Task: estimate the r2SCANh result for Pb2Sn2Se3Te (Pmmm, orthorhombic).
Answer: average volume per atom 30 Å^3/atom

Q: What does OFR2 give for HfMnAuRh (F-43m)?
A: The average volume per atom is 16 Å^3/atom.

Task: estimate the hybrid DFT (HSE06) result for Ba2CuAgCd2S5 (Cm, monoclinic).
Answer: average volume per atom 24 Å^3/atom

Q: What does DFT (PBEsol) give for elemental silicon-III?
A: The average volume per atom is 18 Å^3/atom.
In experiments on it, the volume is 18.26 Å³/atom (diffraction).

Q: What does r2SCAN-L give for TiPdGe (P-62m, hexagonal) (+2.4% biaxial strain in the (0001) plane)?
A: The average volume per atom is 16 Å^3/atom.
When unstrained TiPdGe (P-62m) is measured, the volume is 15.52 Å³/atom (293 K, diffraction).

Q: What does DFT (PBEsol) give for MgVGe (P4/nmm, tetragonal) (at 4 GPa)?
A: The average volume per atom is 16 Å^3/atom.

Task: estimate the MS-B86bl result for HfCu4Ga (F-43m, cubic).
Answer: average volume per atom 14 Å^3/atom

Q: What does TM give for Nb2Cu (I4/mcm)?
A: The average volume per atom is 16 Å^3/atom.

Task: estimate the DFT (PBEsol) result for Heusler VNi2Sn (Fm-3m, cubic).
Answer: average volume per atom 13 Å^3/atom
Measurements on VNi2Sn (Fm-3m) find a volume of 13.74 Å³/atom (diffraction).

Task: estimate the DFT (PBEsol) result for AuBiS2 (R-3m) (+0.75% biaxial strain in the (0001) plane).
Answer: average volume per atom 28 Å^3/atom

Q: What does r2SCAN+rVV10 give for Sc2NiAs (Amm2, orthorhombic)?
A: The average volume per atom is 17 Å^3/atom.

Task: estimate the DFT (r2SCAN) result for Zn5Se3Te2 (R3m, rhombohedral).
Answer: average volume per atom 25 Å^3/atom

Q: What does PET-OMat-S (machine-learned potential) give for Nd2Ni2GeSi (P-6m2, hexagonal)?
A: The average volume per atom is 20 Å^3/atom.

Task: estimate the DFT (PBEsol) result for MgSiO3 (magnesium metasilicate) (C2/m, monoclinic) (+1.6% biaxial strain in the (001) plane).
Answer: average volume per atom 10 Å^3/atom
When unstrained MgSiO3 (Pbca) is measured, the volume is 10.41 Å³/atom (diffraction).

Q: What does PET-OMAD-S (machine-learned potential) give for SrMgZn2Ge2 (P-3m1)?
A: The average volume per atom is 20 Å^3/atom.

Task: estimate the PET-MAD-S 1.6 (machine-learned potential) result for InAlSb2 (P3m1, trigonal).
Answer: average volume per atom 32 Å^3/atom

Q: What does hybrid DFT (HSE06) give for VWPt2 (C2/m, monoclinic)?
A: The average volume per atom is 15 Å^3/atom.

Task: estimate the DFT (PBEsol) result for Co5Pt (Cmmm, orthorhombic).
Answer: average volume per atom 11 Å^3/atom

Q: What does GAM give for TiNbNi2Zn2 (P-3m1)?
A: The average volume per atom is 14 Å^3/atom.

Task: estimate the MACE-MPA-0 (machine-learned potential) result for ScIrNiIn (F-43m, cubic).
Answer: average volume per atom 16 Å^3/atom

Q: What does HSE03+SOC give for η-AuSn4 (Ccce, orthorhombic) (+1.6% biaxial strain in the (001) plane)?
A: The average volume per atom is 26 Å^3/atom.
When unstrained AuSn4 (Aea2) is measured, the volume is 24.84 Å³/atom (diffraction).

Q: What does GFN1-xTB (tight binding) give for Ga7P3As3Sb (R3m, rhombohedral) (+2.4% uniaxial strain along [0001])?
A: The average volume per atom is 24 Å^3/atom.

Q: What does MACE-MPA-0 (machine-learned potential) give for LiAg2Sc3O6 (C2/m, monoclinic)?
A: The average volume per atom is 14 Å^3/atom.

Q: What does BLYP give for BaO (baria) (P6_3/mmc, hexagonal) (started as wurtzite)?
A: The average volume per atom is 26 Å^3/atom.